First-principles data

CuPtSbS2 [Cmc21]
functional: r2SCAN+rVV10
atomic volume: 19 Å3/atom

epsilon-NNi3, pH: 7
functional: a Pourbaix diagram (r2SCAN, with tabulated energies of ions and oxides)
energy above the Pourbaix hull at pH = 7 and E = 1.23 V: 2.15 eV per atom
fraction of atoms, not counting oxygen and hydrogen, that pass into solution or the gas phase at pH 7 and a potential of 1.23 V: 100 %
volume of oxygen-bearing solid decomposition products relative to the original volume at 1.23 V and pH 7: 0.0

O9PrTa3 [P2_1/m, monoclinic]
functional: HSE06 hybrid DFT
remark: 4f levels left out
calculated VBM–CBM gap: 4.8 eV

Ag2HgSe2SiTe2 [C2, monoclinic]
functional: r2SCAN+rVV10
atomic volume: 28 Å3/atom